Simulation summary

PET-MAD-S 1.6 (machine-learned potential) predicts that BaLaAg<sub>10</sub> in Pmmm has a ΔH<sub>f</sub> of -0.09 eV/atom. EAM (force field) predicts that PdNi6Al in P4/mmm (+0.8% biaxial strain in the (001) plane) has a volume per atom of 12.1 Å^3/atom. r2SCAN+D3(BJ) gives ordered ZrS<sub>0.5</sub>Se<sub>1.5</sub> in P-3m1 (cell parameters taken from Mo<sub>2</sub>SSe<sub>3</sub>) an electronic DOS in a window of about ±0.4 eV centered on the Fermi energy of 0.463 states/eV per atom. DFT-r2SCAN predicts that InGa2AsSb2 in I-4m2 (remark: doubtful: the gap is so narrow that the bands may be crossed or inverted) has a calculated minimum direct band gap of 0.064 eV. optB88-vdW predicts that pyrite-type PdSe<sub>2</sub> has a volume per atom of 20.6 Å^3/atom. As measured, PdSe2 (Pbca) has a volume of 21.20 Å³/atom (diffraction). HSE06@PBE gives Cs<sub>2</sub>SnPbI<sub>6</sub> in P4/m a calculated band gap of 1.52 eV. When CsPb0.5Sn0.5I3 (alloy, Pnma) is measured, the band gap is 1.34 eV (film, optical absorption). PET-OMat-S (machine-learned potential) predicts that TiWCN in R3m (remark: without LO-TO splitting) has a top zone-centre optical mode of 703 cm^-1. DFT-PBE predicts that In2NAs in R3m (-0.5% biaxial strain in the (11-20) plane) has a lattice parameter c of 19.91 Å, a ρ<sub>calc</sub> of 5.966 g/cm^3, a ⟨d<sub>NN</sub>⟩ of 2.316 Å, a minimum distance from In to its nearest neighbors of 2.181 Å, a longest In–X distance (X = first-shell neighbor) of 2.341 Å and a relative change in the (11-20) interplanar spacing of 0.444 %. DFT-HSE06 predicts that MgHg<sub>3</sub>Ge<sub>2</sub>Se<sub>8</sub> in C2 (+1.6% biaxial strain parallel to (001), zero out-of-plane strain) has a calculated band gap of 1.26 eV. DFT-r2SCAN predicts that NiCu<sub>2</sub> in Fm-3m (cell parameters taken from NiPt<sub>2</sub>) (remark: without LO-TO splitting) has a top zone-centre optical mode of 188 cm^-1. rSCAN predicts that Hf<sub>4</sub>CN<sub>3</sub> in Pmmm (remark: doubtful: it includes the strain energy of another functional's geometry) has a ΔH<sub>f</sub> of -1.85 eV/atom. DFT-r2SCAN gives fcc Co (spins antiparallel between neighbouring (111) planes) an electronic DOS in a window of about ±0.4 eV centered on the Fermi energy of 0.895 states/eV per atom, a maximum spin magnetic moment on a single atom of 1.880 Bohr magnetons and an energy relative to the ferromagnetically initialized state of 266.8 meV per Co atom. As measured, Co (cubic close-packed (fcc), nanocrystalline, Fm-3m) has an ordered moment of 1.8 μB (film, 21.6 nm, for Co, 300 K, SQUID magnetometry). DFT-PBEsol predicts that a 2D sheet of InSe has an a-axis length of 4.017 Å, a unit-cell parameter b of 11.08 Å, a ⟨d<sub>NN</sub>⟩ of 2.650 Å and a z<sub>max</sub> − z<sub>min</sub> of the atomic positions of 3.374 Å. DFT-HSE06 predicts that Al3ScN4 in P-43m has a calculated band gap of 4.44 eV. DFT-PBE gives SrFeNO<sub>2</sub> in P4/mmm (biaxially strained by +2% in the (001) plane) a relative change in the (001) interplanar spacing of -0.962 %. MACE-MPA-0 (machine-learned potential) gives a 2D sheet of ordered In<sub>0.5</sub>Ga<sub>0.5</sub>Se (biaxial in-plane strain ε = +4%) (remark: without LO-TO splitting) a top zone-centre optical mode of 231 cm^-1.